[GGA-PBE] Sc5AlN6 (C2/m), uniaxial strain ∥ [100]: +1% (remark: doubtful: the gap is so narrow that the bands may be inverted): electron effective mass = 0.26 m_e
[rSCAN] sodium sulfide (Fm-3m): volume = 22.8 Å³/atom [measured: volume 23.39 Å³/atom (diffraction)]
[PET-OMat-S (machine-learned potential)] MgCuSSe (Pmm2): volume = 22.0 Å³/atom
[GGA-PBEsol] Sr2ZrTiO6 (Fm-3m): volume = 12.9 Å³/atom
[GGA-PBEsol] ilmenite sodium niobate (remark: doubtful): electron effective mass = 2.13 m_e
[GGA-PBEsol] FePtNi6 (Pmm2): density of states within about 0.2 eV of the Fermi level = 1.319 states/eV per atom, spin polarisation near the Fermi level = -72.71 %, largest spin moment on one atom = 2.982 μB
[SevenNet-0+D3(BJ) (machine-learned potential)] SrAl2TiO6 (R32): volume = 10.2 Å³/atom
[r²SCAN] ordered Hf0.75Zr0.25O2 (P-4m2), (100) biaxial strain, ε = +2%: calculated smallest direct gap = 4.883 eV